Computed values

compound	symmetry	system	functional	atomic volume [Å^3/atom]	expt.
sphalerite zinc(II) selenide	-	-	DFT-PBEsol	22.3	volume = 22.55 Å³/atom (diffraction)
B2 iron monosilicide	-	-	DFT (LDA)	10.0	-
CrNbN2	R-3m	-	MACE-MPA-0 (machine-learned potential)	9.7	-
PtBi2 (platinum dibismuthide)	I4/mmm, no. 139	under biaxial strain of -1% in the (001) plane	PBE+D3(BJ)	24.0	unstrained PtBi2 (Pa-3): volume = 25.09 Å³/atom (diffraction)
hcp copper	-	-	EAM (force field)	11.8	Cu (Fm-3m): volume = 11.81 Å³/atom (diffraction)
alpha-gallium(III) nitride	-	-	DFT-r2SCAN	11.4	volume = 11.52 Å³/atom (diffraction)
GeSiCSn	Cm, no. 8	under 5 GPa pressure	DFT-r2SCAN	17.1	-
ordered In0.75Ga0.25N	Pm, no. 6	ε_[010] = +1.6%, uniaxial	PET-OMat-S (machine-learned potential)	15.0	-
In6PAs4Sb	R3	-	DFT-PBE	30.1	-
Cu2Cd5	P63/mmc	+0.75% uniaxial strain along [0001]	DFT-PBE	19.2	-
Si2CGe	R3m, no. 160	ε_[0001] = -0.5%, uniaxial	MACE-MPA-0 (machine-learned potential)	14.9	-
Sb	P63/mmc	-	r2SCAN+D4	29.3	volume = 25.11 Å³/atom (diffraction)
Li4RbCsI6	C2/m, no. 12	-	PET-OMAD-S (machine-learned potential)	34.7	-
MoReS4	P-3m1	-	PBE+D3(BJ)	17.0	-
NiFeS2	Fd-3m, no. 227	-	PET-OMat-S (machine-learned potential)	13.8	-
SnSi2Ge3	I-4m2, no. 119	under biaxial strain of +3% in the (001) plane	PET-OMat-S (machine-learned potential)	25.2	-
Ge5C3	P3m1	-	DFT-r2SCAN	15.6	-
Ni3Sb	Pm-3m, no. 221	-	DFT (LDA)	12.0	Ni3Sb (Pmmn): volume = 13.02 Å³/atom (diffraction)
FeMnLa2O6	R-3, no. 148	-	DFT-PBE	11.9	-
ordered In0.5Ga0.5N	P3m1, no. 156	under biaxial strain of -2% in the (0001) plane	DFT-PBEsol	13.0	-
NiScLaO4	I4mm, no. 107	-	MACE-MPA-0 (machine-learned potential)	12.3	-
PtIrSi2	Pmn21	-2% biaxial strain in the (001) plane	DFT (LDA)	14.0	-
NbGaCGe	P3m1, no. 156	-	MACE-MPA-0 (machine-learned potential)	17.0	-
SiSn	C222	-	GFN1-xTB (tight binding)	19.1	-